Simulation summary

r2SCAN gives Pb3Se2Sn2Te3 (No. 107) (at 2 GPa) a cell volume per atom of 31 Å³/atom.
MACE-MPA-0 (machine-learned potential) predicts that Au2Gd (No. 191) (at 3 GPa) has a single-crystal elastic constant C44 of 29.48 GPa, a VRH Poisson's ratio of 0.380, a longitudinal acoustic velocity (polycrystalline average) of 3.019 km/s, a speed of sound (shear waves, polycrystal) of 1.329 km/s and a Debye temperature (elastic) of 159.8 K.
PBE gives InSb (No. 59) a cell volume per atom of 29 Å³/atom. When InSb (F-43m) is measured, the volume is 33.85 Å³/atom (diffraction).
PBE gives BaCoOS (No. 63) ((100)-plane biaxial strain: +2%, cell clamped out of plane) a mean density of states in a window of roughly ±0.2 eV centred on EF of 0.509 states/eV per atom, an electron spin polarization in an energy window around EF of -97.27 %, a largest local magnetic moment (spin contribution) of 2.225 μB and an average of the two in-plane principal stresses (tension taken as positive) of 2.830 GPa. Experiment gives BaCoOS (Cmcm) an ordered moment of 2.75 μB (for Co, at 3.5 K, by neutron diffraction, on a powder).
PET-OMAD-S (machine-learned potential) gives a 2D sheet of I2Pb an average in-plane Young's modulus of the sheet of 10.25 N/m.
PBE+D3(BJ) gives Zr2Sn2SSe7 (Cm) an a-axis length of 24.46 Å, a unit-cell parameter b of 3.746 Å, a unit cell dimension c of 6.681 Å, a ρ of 5.617 g/cm^3, an average nearest-neighbor distance ⟨dNN⟩ of 2.663 Å and a conventional unit cell angle β of 104.0 degrees.
TPSS predicts that InN2Y (No. 166) has an average electron effective mass of 0.17 mₑ.
PBE+D3(BJ) predicts that MoS3SeW (No. 156) (uniaxial strain ε = -3% along [1-100]) has a directionally averaged hole effective mass (harmonic mean) of 0.901 mₑ, an E_strain of 11.82 meV per atom and a uniaxial stress (tension positive) of -7.065 GPa.